First-principles data

Calculations on Cd₅HgTe₆(1 0 0) surface (space group #5) (6.9 Å thick film) with r2SCAN meta-GGA yield an EA of 3.64 eV. With DFT (PBEsol), we obtain for a neutral Zn-on-Ag antisite (site 1 of 6) in BaAg₁₀Zn₂ (space group #2) (supercell of 26 atoms) a D(E) averaged from about 0.4 eV below to about 0.4 eV above EF of 0.328 states/eV per atom. With DFT (PBEsol), we obtain for La2NiTiO6 (space group P21/c) a volume per atom of 11.8 A^3/atom. With r²SCAN+D3(BJ)+SOC, we obtain for substitutional Sb on the Cu site (site 1 of 2) in kesterite Cu₂ZnSnSe₄ (substitution level 1/8) (remark: doubtful: it includes the strain energy of another functional's geometry) a substitution energy E_sub of 2.91 eV. With r2SCAN meta-GGA, we obtain for RuCu₄Al₁₀ (space group #139) a lattice constant a of 4.056 Å and a lattice constant c of 29.11 Å. With r²SCAN+SOC, we obtain for the (110) surface of Ba2Zn (space group I4/mmm) (11.5 Å film) (remark: doubtful: it includes the strain energy of another functional's geometry) a γ_surf of 0.40 J/m2. With BEEF-vdW, we obtain for Hf substituting for Y (15-fold site) in Y3Pd2Si3 (space group P21/m) (1 in 12) a D(E) averaged from about 0.4 eV below to about 0.4 eV above EF of 0.499 states/eV per atom. With r²SCAN+SOC, we obtain for Au₇Al₅ (space group #12) a D(E) averaged from about 0.4 eV below to about 0.4 eV above EF of 0.259 states/eV per atom. Calculations on BaCu₂Al(0 1 0) surface (space group #59) (13.9 Å thick film) with TM (remark: doubtful) yield a D(E) averaged from about 0.2 eV below to about 0.2 eV above EF of 0.600 states/eV per atom. With SevenNet-l3i5 (machine-learned potential), we obtain for a neutral vanadium vacancy in VCr₃ (space group #63) (V-rich case, periodic cell with 32 atoms) a defect formation enthalpy ΔHf of 2.96 eV. Calculations on a slab model of the (112̄0) surface of ScInAl (thickness of about 14 Å, with substitution of the outermost Al by Ga) with r2SCAN meta-GGA yield a D(E) averaged from about 0.2 eV below to about 0.2 eV above EF of 0.457 states/eV per atom. With r2SCAN meta-GGA, we obtain for Sb substituting for Cr in TiCr2 (space group Fd-3m) (1 in 16) a D(E) averaged from about 0.4 eV below to about 0.4 eV above EF of 0.741 states/eV per atom. With DFT (PBEsol), we obtain for a slab model of the (110) surface of Ru₂Rh₂NiAl₅ (thickness of about 8 Å, with substitution of the outermost Ru by Cu) a mean NN distance of 2.509 Å, a separation of the outermost nuclei along the surface normal of 6.429 Å and a nearest-neighbour distance from a substitution site to the rest of the slab of 2.513 Å. With HSE06 hybrid DFT, we obtain for Y2RuPt3Ga4 (space group P-4m2) a D(E) averaged from about 0.4 eV below to about 0.4 eV above EF of 0.405 states/eV per atom. With r²SCAN+D3(BJ)-ATM, we obtain for substitutional P on the O site (site 3 of 4) in CaZrTi₂O₇ (space group #5) (substitution level 1/21) (remark: doubtful: it includes the strain energy of another functional's geometry) a substitution energy E_sub of 6.16 eV. Calculations on a neutral Al-on-Nb antisite in NbAuAl₂ (space group #123) (32-atom cell, μi = μi(pure element)) with HSE06 hybrid DFT (remark: doubtful: it includes the strain energy of another functional's geometry) yield a defect formation enthalpy ΔHf of 2.36 eV. With PET-OMAD-S (machine-learned potential), we obtain for the (100) surface of Ga4AlSb5 (space group I-4) (19.4 Å film) a γ_surf of 0.70 J/m2. With r2SCAN meta-GGA, we obtain for CrIr₅ (space group #123) a D(E) averaged from about 0.4 eV below to about 0.4 eV above EF of 0.891 states/eV per atom. With HSE06 hybrid DFT, we obtain for AuSb(0 0 1) surface (space group #62) (11.2 Å thick film) (remark: doubtful: it includes the strain energy of another functional's geometry) a γ_surf of 0.31 J/m2. With optB88-vdW, we obtain for substitutional Sn on the Al site (site 1 of 2) in GaAl₄As₃Sb₂ (space group #119) (substitution level 1/20) (remark: doubtful: it includes the strain energy of another functional's geometry) a substitution energy E_sub of 1.37 eV. Calculations on substitutional Sn on the vanadium site in AlVO₄ (space group #12) (substitution level 1/6) with HSE06 hybrid DFT (remark: doubtful: it includes the strain energy of another functional's geometry) yield a substitution energy E_sub of 5.59 eV. Calculations on substitutional Ga on the Sn site in zinc blende Si₀.₅Sn₀.₅ (substitution level 1/16) with r2SCAN meta-GGA (remark: doubtful) yield a substitution energy E_sub of -0.04 eV. With HSE06 hybrid DFT, we obtain for Ca₃PtAl₃Sn₂ (space group #189) a theoretical band gap of 0.00 eV. Calculations on NbRhNi(0 1 0) surface (space group #38) (3.6 Å thick film) with r²SCAN+rVV10 yield a γ_surf of 2.84 J/m2. Calculations on substitutional Br on the Te site (site 1 of 3) in In₄SSe₂Te₃ (space group #8) (substitution level 1/9) with PET-OMat-S (machine-learned potential) (remark: doubtful: it includes the strain energy of another functional's geometry) yield a substitution energy E_sub of -1.05 eV. Calculations on NiCu3 (space group R-3m) with PET-OMat-S (machine-learned potential) yield a volume per atom of 11.5 A^3/atom. With r2SCAN meta-GGA, we obtain for CaRh₂GaGe(1 0 0) surface (space group #107) (8.3 Å thick film) a mean NN distance of 2.550 Å, a slab thickness between the outermost nuclei of 6.582 Å and a shortest interatomic contact of 2.377 Å. Calculations on Al₃NP₂ (space group #186) with r2SCAN meta-GGA yield a lattice constant a of 3.618 Å and a lattice constant c of 17.88 Å. With TPSSh, we obtain for chalcopyrite CdSiAs₂ a theoretical largest gap near EF of 1.349 eV and a theoretical HOMO-LUMO energy gap ΔEHL of 1.349 eV. Measurements on it find a band gap of 1.6 eV. With HSE06 hybrid DFT, we obtain for Si₂As₂O (space group #36) a theoretical band gap of 1.94 eV. Calculations on substitutional Mn on the Mg site in orthorhombic MgGeN₂ (space group #33) (substitution level 1/8) with DFT (PBEsol) yield a theoretical largest gap near EF of 1.308 eV and a theoretical HOMO-LUMO energy gap ΔEHL of 1.308 eV. Measurements on MgGeN2 (Pna21) find a band gap of 4.28 eV (film, optical transmittance). With HSE06 hybrid DFT, we obtain for Rb₂PBr₅(1 0 0) surface (space group #107) (7.7 Å thick film) an ionization potential (IP) of 6.41 eV.